Calculations on pilsenite (Bi4Te3) with LDA yield an atomic volume of 32.9 Å^3/atom. In the lab, it shows a volume of 34.22 Å³/atom (diffraction). Calculations on orthorhombic lanthanum scandate in Pnma with full matrix elements in PBEsol, on HSE06's bands yield a μn computed using full matrix elements of 19 cm² V⁻¹ s⁻¹. Calculations on ScTiO in P4/nmm with PBEsol yield a net spin moment of 0.00 μB/atom. Calculations on cesium silver antimony bromide double perovskite in Fm-3m with HSE06 yield a calculated direct band gap of 2.66 eV. With r2SCAN+rVV10, we obtain for BeZnSn2As4 in I-4 a shear modulus of 41 GPa and a Young modulus of 102 GPa. Calculations on AuGaTeS in Cc (temperature: 600, carriers: electrons, doping: 19) with r2SCAN's bands with HSE06's correction to the gap (with spin-orbit coupling) yield a calculated band gap including spin-orbit coupling of 1.95 eV. Calculations on Mg3NiO4 in Pm-3m with r2SCAN with the gap of HSE06, with independent particles yield an extinction coefficient k of the film at 193 nm of 1.30 and a film RI at 193 nm of 1.60. With r2SCAN+rVV10, we obtain for TlIn3S5 in C2/m a bulk modulus K of 44 GPa. Calculations on MgZnS2 in P-4m2 (temperature: 300) with HSE06 yield a lattice contribution to the thermal conductivity at 300 K, maximum over all directions (Boltzmann transport, HSE06) of 18.71 W/mK, a Tr(κL)/3 of the isotope-pure crystal at 300 K from the phonon Boltzmann equation with HSE06 of 18.40 W/mK, a four-phonon scattering rate normalized to the total rate for heat-carrying phonons at 300 K (BTE at the HSE06 level) of 9.3 %, a κ-weighted median phonon MFP (HSE06, BTE, 300 K) of 90.8 nm, a lattice contribution to the a-axis thermal conductivity at 300 K (HSE06 + BTE) of 18.71 W/mK and a bb component of the lattice thermal conductivity tensor at 300 K (BTE with HSE06 force constants) of 18.71 W/mK. Calculations on Ba3Sn2 in P4_32_12 with perturbation theory (r2SCAN) yield an electronic dielectric constant supplied to AMSET of 18.9. With r²SCAN, we obtain for TiVN in P4/nmm a line resistivity at 8 nm linewidth and 300 K (square cross-section, r2SCAN) of 24.3 μΩ-cm. With Meep, on r2SCAN, we obtain for GdBi in Fm-3m a 365 nm extinction ratio as a wire-grid polarizer of 28.2 dB and a wire-grid transmittance T at λ = 365 nm of 65 %.